Simulation summary

With rev-vdW-DF2, we obtain for Y2ZnIn in Amm2, #38 (remark: doubtful: it includes the strain energy of another functional's geometry) a formation energy of -0.41 eV/atom. With DFT (r2SCAN), we obtain for Cs2InScS4 in P-3m1 (on the lattice of Rb2InScS4) a lowest optical phonon at the zone centre (negative if imaginary) of 54.53 cm⁻¹, a mean electronic relative permittivity of 5.448, a long-wavelength refractive index (mean over directions) of 2.334 and a birefringence (extraordinary less ordinary index) of -0.168. Calculations on NbW4Mo in C2/m, #12 with DFT (r2SCAN) yield a volume of 16.1 Å³/atom. With DSH, we obtain for WZ indium monophosphide ((11-20) plane strained biaxially by -2.4%, remaining dimensions unchanged) a calculated band gap of 1.74 eV. Experimentally, InP (P63mc) has a band gap of 1.42 eV (nanostructure, 300 K, photoluminescence). With MACE-MPA-0 (machine-learned potential), we obtain for La2Zn3InAl4 in Amm2, #38 a bulk modulus of 72 GPa. Calculations on B2 VRu with DFT (LDA) yield a volume of 12.9 Å³/atom. Measurements on it find a volume of 13.50 Å³/atom (diffraction). Calculations on La2Al2SeS3 in Pm with DFT (PBEsol) (remark: doubtful: the cell and its end members may not have kept one structure) yield an energy of mixing from LaAlSe2 and LaAlS2 in the P21/m structure of 12.15 meV/atom. With DFT (PBEsol), we obtain for CaZnSi2N4 in I-4, #82 a long-wavelength refractive index (mean over directions) of 2.321 and a birefringence (extraordinary less ordinary index) of -0.048.